Simulation summary

With PBEsol, we obtain for Cd<sub>5</sub>SeTe<sub>4</sub> (I-4m2, tetragonal) a formation energy of -0.41 eV/atom.
With LDA, we obtain for MgZnSnAl2 (I4mm) a density of states within about 0.2 eV of the Fermi level of 0.378 states/eV per atom.
Calculations on SrZrP<sub>2</sub>O<sub>8</sub> (P-3m1, trigonal) with HSE06 yield a mean electron effective mass of 0.79 m_e.
With PBEsol, we obtain for MgHg<sub>2</sub>Zn<sub>3</sub>Te<sub>6</sub> (Pmm2, orthorhombic) (4 GPa) a hole mass (harmonic mean over directions) of 0.168 m_e.
Calculations on FeCo4Pd8 (C2/m) (at 8 GPa) with r2SCAN yield a volume of 13.2 Å³/atom.
Calculations on Ta2TiSi3C6 (P3m1) with PBEsol+DMFT yield a largest lasting moment of a d shell in the paramagnet of 0.074 μB, a largest instantaneous moment of a d shell of 1.464 μB and a mass enhancement of the quasiparticles of 1.022.
Calculations on LiEuGe2 (Pnma) with PBE+U yield a volume of 22.6 Å³/atom. In experiments on it, the volume is 22.07 Å³/atom (200 K, diffraction).
Calculations on Hf<sub>2</sub>NbSnS<sub>8</sub> (P2/m, monoclinic) with rVV10 yield a bulk modulus of 39 GPa.
With r2SCAN, we obtain for Nb<sub>2</sub>CoAl<sub>4</sub> (Cm, monoclinic) (↑↓↑↓ spin stacking of (110) planes) a density of 5.429 g/cm³ and a mean distance to the nearest neighbour of 2.616 Å.
With r2SCAN, we obtain for KCaHgSb (P-43m, cubic) (in the KBaHgSb lattice) a shear modulus (Hill average) of 10.39 GPa, a Young's modulus (Hill average) of 24.43 GPa, an elastic constant C11 of 35.58 GPa, an elastic constant C12 of 1.08 GPa and an elastic constant C44 of 7.30 GPa.
Calculations on Li<sub>2</sub>Bi<sub>2</sub>ZrO<sub>4</sub>Se<sub>2</sub> (I4/mmm, tetragonal) with SCAN0 yield a calculated smallest direct gap of 3.776 eV.
With HSE06, we obtain for BaSrCa2Se8 (P422) a calculated smallest direct gap of 2.119 eV and a hole mass (harmonic mean over directions) of 0.419 m_e.
Calculations on FePbGe (Ima2, orthorhombic) (in the FeSnPb lattice) with PBEsol yield a density of states within about 0.2 eV of the Fermi level of 0.815 states/eV per atom, a spin polarisation near the Fermi level of -32.68 % and a largest spin moment on one atom of 2.334 μB.
With PBEsol+DMFT, we obtain for Hf2MoSiC4 (P3m1) (P3m1 order with 20% unlike pairs) a largest lasting moment of a d shell in the paramagnet of 0.169 μB, a largest instantaneous moment of a d shell of 1.748 μB and a mass enhancement of the quasiparticles of 1.070.
Calculations on Ti<sub>3</sub>VRu<sub>2</sub>Si<sub>4</sub> (Amm2, orthorhombic) (ε_[010] = -1.5%, uniaxial) with r2SCAN yield a density of states within about 0.2 eV of the Fermi level of 0.514 states/eV per atom, a spin polarisation near the Fermi level of -7.65 %, a largest spin moment on one atom of 1.382 μB, an energy relative to the unstrained cell of 3.308 meV/atom and a uniaxial stress, positive in tension of -5.019 GPa.
With optB88-vdW, we obtain for Ir<sub>2</sub>PtNi (I-4m2, tetragonal) a mean Fermi velocity of 3.362 10⁵ m/s.
With r2SCAN, we obtain for Mg<sub>4</sub>Rh<sub>2</sub>CoAu (R-3m, rhombohedral) a formation energy of -0.38 eV/atom.
Calculations on alpha-NbPt<sub>3</sub> (+1% (001) biaxial strain, out-of-plane dimension fixed) with PET-OMAD-S (machine-learned potential) yield an energy relative to the unstrained cell of 5.391 meV/atom and a mean in-plane stress, positive in tension of 5.478 GPa.
Calculations on K2NiF4-type C2S (I4/mmm, tetragonal) with PBEsol yield a bulk modulus of 167 GPa. Experiment gives Ca2SiO4 (P21/c) a bulk modulus of 103 GPa (powder).
With r2SCAN-L, we obtain for Mg<sub>3</sub>TiRh<sub>4</sub> (P4/mmm, tetragonal) (ε_[001] = +1.2%, uniaxial) a calculated band gap of 0.00 eV.
Calculations on Ag<sub>2</sub>HgGeSeTe<sub>3</sub> (P1, triclinic) with PBEsol yield a volume of 29.8 Å³/atom.
With MN12-SX, we obtain for Hf2Ni3CuAl2 (P3m1) (at 9 GPa) a density of states within about 0.2 eV of the Fermi level of 0.233 states/eV per atom.
With B3LYP, we obtain for Sr<sub>2</sub>OTe (P4/nmm, tetragonal) (2 GPa) a calculated smallest direct gap of 3.258 eV and a median energy of the optical transitions of 7.178 eV.
Calculations on Ga6P2AsSb3 (P3m1) with PBEsol+D3(BJ) yield a volume of 24.4 Å³/atom.